First-principles data

| compound | space group | case | theory | remark | atomic volume [A^3/atom] | experiment |
|---|---|---|---|---|---|---|
| Ta$_2$O$_5$ | Pbam | - | PET-OMAD-S+D3(BJ) (machine-learned potential) | doubtful: it relaxed to a cell whose proportions differ from the given one's by over 8% | 16.6 | Ta2O5 (Pmmm): volume 12.73 Å³/atom (diffraction) |
| MgAl2O4 | R3m | -2.4% uniaxial strain along [11-20] | r2SCAN | - | 9.3 | unstrained MgAl2O4 (Fd-3m): volume 9.42 Å³/atom (diffraction) |
| Li$_2$Au$_2$SeS | C2/m | ε$_{biax}$ = +1% in the (010) plane | HSE06 | - | 24.2 | - |
| CoPdNi$_5$ | Imm2 | - | EAM (force field) | - | 11.6 | - |
| CrAs$_2$ | Pnn2 | at a pressure of 7.5 GPa | N12 | - | 15.1 | - |
| MgMnCoPt | P$\bar{4}$2m | ε$_{biax}$ = +1% in the (100) plane | HSE06 | - | 15.3 | - |
| YPb2TaO6 | I4/m | at 6 GPa | PET-OMAD-S (machine-learned potential) | - | 13.6 | - |
| SiGeSb$_2$Se$_6$ | R3 | - | HSE06+D3 | - | 27.0 | - |
| Hf$_2$Ni$_2$SiGe$_3$ | Amm2 | - | PET-OMat-S (machine-learned potential) | - | 15.7 | - |
| Co$_2$Cu$_3$ | R$\bar{3}$m | - | PET-OMat-S (machine-learned potential) | - | 11.4 | - |
| Y$_3$CoAl$_3$Si$_2$ | P$\bar{6}$2m | - | r2SCAN | - | 18.8 | - |
| Sr$_3$Y$_4$O$_9$ | R3 | - | PBEsol | - | 15.8 | - |